First-principles data

| formula | space group | case | method | remark | result | experiment |
|---|---|---|---|---|---|---|
| orthorhombic CuF2 | Cmce | - | vdW-DF2 | - | largest spin moment on one atom 0.713 μB | CuF2 (P21/c): ordered moment = 0.75 μB (for Cu, at 1.9 K, by neutron diffraction, on a powder) |
| rhombohedral Zn2HgBeS4 | R3m | - | DFT-PBEsol | - | bulk modulus 75 GPa | - |
| tetragonal CdBeO2 | I-42d | at 1.5 GPa | DFT-PBEsol | without LO-TO splitting | highest zone-center phonon frequency 707 cm-1 | - |
| tetragonal Al2Ga2In3P7 | I-4m2 | - | DFT-r2SCAN | - | lowest optical phonon at the zone centre (negative if imaginary) 51.13 cm⁻¹; mean lattice thermal conductivity at 300 K 27.38 W/(m K); lattice thermal conductivity across the c axis at 300 K 33.00 W/(m K); mean lattice thermal conductivity at 300 K with a single isotope of each element 27.74 W/(m K) | - |